Simulation summary

In experiments on unstrained BaPb2C2O6F2 (R-3m), a = 5.186, c = 23.488 Å (293 K, diffraction).
Q: What does rev-vdW-DF2 give for rhombohedral BaPb2C2O6F2 [R-3m] (ε_biax = -0.75% in the (10-10) plane)?
A: The a is 5.212 Å, the length of lattice vector c is 23.06 Å, the theoretical density is 6.561 g/cm3, the mean nearest-neighbour distance is 1.710 Å, the minimum first-shell coordination distance d_min of C is 1.298 Å and the maximum first-shell bond length around carbon is 1.300 Å.

Task: estimate the GGA-PBEsol result for monoclinic FeCrSiGe [P21] (ε_biax = +0.5% in the (100) plane).
Answer: a 4.568 Å, length of lattice vector b 4.565 Å, length of lattice vector c 4.610 Å, theoretical density 7.207 g/cm3, mean nearest-neighbour distance 2.316 Å and minimum first-shell coordination distance d_min of Si 2.259 Å

Task: estimate the GGA-PBE result for GeSiO4 [P21/c] (+2% uniaxial strain along [001]).
Answer: a 5.195 Å, length of lattice vector b 4.333 Å, length of lattice vector c 5.271 Å, theoretical density 5.093 g/cm3, mean nearest-neighbour distance 1.800 Å and minimum first-shell coordination distance d_min of Si 1.762 Å

Q: What does GGA-PBE give for PtNi3Ge2Si2 [Pm] (+0.75% biaxial strain in the (001) plane)?
A: The a is 5.464 Å, the length of lattice vector b is 3.498 Å, the length of lattice vector c is 5.817 Å, the theoretical density is 8.553 g/cm3, the mean nearest-neighbour distance is 2.355 Å and the minimum first-shell coordination distance d_min of Pt is 2.376 Å.

Q: What does GGA-PBE give for hexagonal Ti6GaBSb [P-6] (+0.5% strain applied along the [0001] axis)?
A: The a is 6.993 Å, the length of lattice vector c is 3.423 Å, the theoretical density is 5.607 g/cm3, the mean nearest-neighbour distance is 2.547 Å, the minimum first-shell coordination distance d_min of Ga is 2.737 Å and the maximum first-shell bond length around gallium is 2.747 Å.

Task: estimate the GGA-PBEsol result for tetragonal TiRuIrAl [P4mm] (+3% strain applied along the [001] axis).
Answer: a 3.020 Å, length of lattice vector c 6.157 Å, theoretical density 10.89 g/cm3, mean nearest-neighbour distance 2.612 Å, minimum first-shell coordination distance d_min of Ir 2.645 Å and maximum first-shell bond length around iridium 3.081 Å

Q: What does GGA-PBEsol give for Ga3AlAs3Sb [P3m1]?
A: The a is 4.082 Å, the length of lattice vector c is 13.48 Å, the theoretical density is 4.974 g/cm3 and the mean nearest-neighbour distance is 2.484 Å.

Q: What does GGA-PBE give for tetragonal GePb3 [P-4m2]?
A: The a is 4.740 Å, the theoretical density is 7.477 g/cm3, the mean nearest-neighbour distance is 2.881 Å, the minimum first-shell coordination distance d_min of Ge is 2.833 Å and the maximum first-shell bond length around germanium is 2.833 Å.

Q: What does PBE+D3(BJ) give for orthorhombic GaB3N2P2 [Imm2] (ε_biax = -0.8% in the (010) plane)?
A: The a is 2.977 Å, the length of lattice vector b is 15.07 Å, the length of lattice vector c is 5.051 Å, the theoretical density is 2.816 g/cm3, the mean nearest-neighbour distance is 1.700 Å and the minimum first-shell coordination distance d_min of N is 1.424 Å.

Task: estimate the GGA-PBEsol result for a two-dimensional structure of ZrSSe.
Answer: a 3.681 Å, mean nearest-neighbour distance 2.587 Å, distance between the outermost atomic planes 3.025 Å, minimum first-shell coordination distance d_min of Se 2.681 Å and maximum first-shell bond length around selenium 2.681 Å

Task: estimate the PBE+U result for hexagonal GdHfMn4 [P63/mmc].
Answer: a 5.232 Å and length of lattice vector c 15.85 Å

Task: estimate the PBE+D3(BJ) result for hexagonal MoReS2Te2 [P-6m2].
Answer: a 3.367 Å, length of lattice vector c 12.61 Å, theoretical density 8.066 g/cm3 and mean nearest-neighbour distance 2.549 Å

Q: What does GGA-PBEsol give for orthorhombic TaZn2 [Cmmm] (+0.8% strain applied along the [001] axis)?
A: The a is 3.734 Å, the length of lattice vector b is 12.10 Å, the length of lattice vector c is 3.999 Å, the theoretical density is 11.46 g/cm3, the mean nearest-neighbour distance is 2.721 Å and the minimum first-shell coordination distance d_min of Ta is 2.727 Å.

Q: What does PBE+D3(BJ) give for Mo3ReS5Se3 [Pm] (+2% uniaxial strain along [010])?
A: The a is 5.500 Å, the length of lattice vector b is 3.254 Å, the length of lattice vector c is 12.26 Å, the theoretical density is 6.595 g/cm3, the mean nearest-neighbour distance is 2.421 Å and the minimum first-shell coordination distance d_min of Re is 2.364 Å.

Task: estimate the rev-vdW-DF2 result for rhombohedral GeGa2Te4 [R3m] (ε_biax = +0.8% in the (0001) plane).
Answer: a 4.107 Å, length of lattice vector c 39.25 Å, theoretical density 6.278 g/cm3, mean nearest-neighbour distance 2.812 Å, minimum first-shell coordination distance d_min of Ga 2.751 Å and maximum first-shell bond length around gallium 3.058 Å

In experiments on La2O2S (P-3m1), a = 4.04 Å (hexagonal) and the density is 5730 kg/m³.
Q: What does GGA-PBE give for hexagonal La2O2S [P-3m1]?
A: The a is 4.063 Å, the length of lattice vector c is 6.962 Å, the theoretical density is 5.703 g/cm3, the mean nearest-neighbour distance is 2.549 Å, the minimum first-shell coordination distance d_min of S is 3.051 Å and the maximum first-shell bond length around sulfur is 3.051 Å.

Q: What does GGA-PBE give for monoclinic GaAlN2O8 [C2] (ε_biax = -0.8% in the (001) plane)?
A: The a is 6.184 Å, the length of lattice vector b is 6.404 Å, the length of lattice vector c is 6.660 Å, the theoretical density is 3.182 g/cm3, the mean nearest-neighbour distance is 1.457 Å and the minimum first-shell coordination distance d_min of Ga is 1.871 Å.

Task: estimate the GGA-PBEsol result for rhombohedral In4Al3P3As4 [R3m] (ε_biax = +1% in the (0001) plane).
Answer: a 4.158 Å, length of lattice vector c 70.22 Å, theoretical density 4.420 g/cm3, mean nearest-neighbour distance 2.476 Å, minimum first-shell coordination distance d_min of As 2.513 Å and maximum first-shell bond length around arsenic 2.638 Å

As measured, HfSe2 (P-3m1) at ambient pressure has a = 3.75, c = 6.16 Å (X-ray diffraction) and a density of 7.46 g/cm³.
Task: estimate the PBE+D3(BJ) result for trigonal HfSe2 [P-3m1] (2 GPa).
Answer: a 3.675 Å, length of lattice vector c 5.901 Å, theoretical density 8.094 g/cm3, mean nearest-neighbour distance 2.655 Å and smallest separation between any hafnium atom and another atom 2.655 Å

Q: What does PBE+U give for rhombohedral Cr3Ag4CdO8 [R-3m]?
A: The a is 6.243 Å and the length of lattice vector c is 17.37 Å.

Task: estimate the PBE+U result for monoclinic MgCdFeF6 [C2/c].
Answer: a 5.335 Å, length of lattice vector b 9.366 Å, length of lattice vector c 9.592 Å and conventional unit cell angle β 90.30 °

In experiments on unstrained EuS (NaCl type, Fm-3m), a = 5.96 Å. In experiments on unstrained EuS (cubic, Fm-3m), the density is 5.75 g/cm³.
Q: What does GGA-PBE give for rocksalt EuS [Fm-3m] (-1.6% strain applied along the [111] axis)?
A: The a is 5.821 Å, the theoretical density is 6.198 g/cm3, the mean nearest-neighbour distance is 2.911 Å, the minimum first-shell coordination distance d_min of Eu is 2.911 Å, the maximum first-shell bond length around europium is 2.911 Å and the mean transverse normal strain is 0.441 %.

In experiments on ReAg2Cl6 (R-3), a = 6.573, c = 16.731 Å (293 K, diffraction).
Q: What does r²SCAN+rVV10 give for rhombohedral ReAg2Cl6 [R-3] (remark: not the ground state)?
A: The a is 6.504 Å, the length of lattice vector c is 16.62 Å, the theoretical density is 5.029 g/cm3 and the mean nearest-neighbour distance is 2.405 Å.

Task: estimate the GGA-PBEsol result for monoclinic MnFe2Ni3 [C2/m] (ε_biax = -0.5% in the (100) plane).
Answer: a 10.54 Å, length of lattice vector b 3.480 Å, length of lattice vector c 7.843 Å, theoretical density 8.821 g/cm3, mean nearest-neighbour distance 2.448 Å and minimum first-shell coordination distance d_min of Fe 2.421 Å

Experiment gives FePt (P4/mmm) a = 2.719, c = 3.722 Å (ordered FePt, small tetragonal cell). Experiment gives FePt (tetraferroplatinum, P4/mmm) a density of 15.07 g/cm³.
Task: estimate the LDA result for L10 FePt [P4/mmm].
Answer: a 2.660 Å, length of lattice vector c 3.691 Å, theoretical density 15.96 g/cm3, mean nearest-neighbour distance 2.635 Å, minimum first-shell coordination distance d_min of Fe 2.635 Å and maximum first-shell bond length around iron 2.660 Å

Q: What does GGA-PBEsol give for cubic BiAlH6 [Fm-3m]?
A: The a is 7.686 Å, the theoretical density is 3.541 g/cm3 and the mean nearest-neighbour distance is 1.797 Å.

Q: What does PBE+U give for Ni2HfO4 [P21]?
A: The a is 6.131 Å, the length of lattice vector b is 8.724 Å, the length of lattice vector c is 6.149 Å and the conventional unit cell angle β is 90.30 °.

Q: What does GGA-PBEsol give for hexagonal Ge3Si3N8 [P-6] (ε_biax = -2% in the (0001) plane)?
A: The a is 7.677 Å, the length of lattice vector c is 3.022 Å, the theoretical density is 4.459 g/cm3, the mean nearest-neighbour distance is 1.748 Å, the minimum first-shell coordination distance d_min of Ge is 1.808 Å and the maximum first-shell bond length around germanium is 1.835 Å.

Task: estimate the GGA-PBEsol result for tetragonal SrCaRu2O6 [I-42m] (-3% strain applied along the [110] axis).
Answer: a 5.351 Å, length of lattice vector c 7.949 Å, theoretical density 6.218 g/cm3, mean nearest-neighbour distance 2.050 Å, minimum first-shell coordination distance d_min of O 1.928 Å and maximum first-shell bond length around oxygen 1.990 Å

Q: What does GGA-PBEsol give for SnGeSi8C10 [Pm]?
A: The a is 5.444 Å, the length of lattice vector b is 3.140 Å, the length of lattice vector c is 13.02 Å, the theoretical density is 4.040 g/cm3, the mean nearest-neighbour distance is 1.898 Å and the conventional unit cell angle β is 98.02 °.

Q: What does GGA-PBEsol give for monoclinic Ga5Al3N8 [Cm] (+1% strain applied along the [001] axis)?
A: The a is 10.27 Å, the length of lattice vector b is 6.295 Å, the length of lattice vector c is 7.562 Å, the theoretical density is 5.075 g/cm3, the mean nearest-neighbour distance is 1.916 Å and the minimum first-shell coordination distance d_min of Ga is 1.931 Å.

Q: What does GGA-PBEsol give for monoclinic MgSnO3 [C2/m]?
A: The a is 12.68 Å, the length of lattice vector b is 3.227 Å, the length of lattice vector c is 6.244 Å, the theoretical density is 5.150 g/cm3, the mean nearest-neighbour distance is 1.964 Å and the conventional unit cell angle β is 105.4 °.